[r²SCAN] B6N5P [R3], neutral B-on-P antisite, 48-atom cell (remark: doubtful): largest spin moment on one atom = 0.512 μB
[revTPSS] MgMnO3 ilmenite: largest spin moment on one atom = 2.724 μB [lab value: ordered moment 2.527 μB (for Mn, 3 K, powder neutron diffraction)]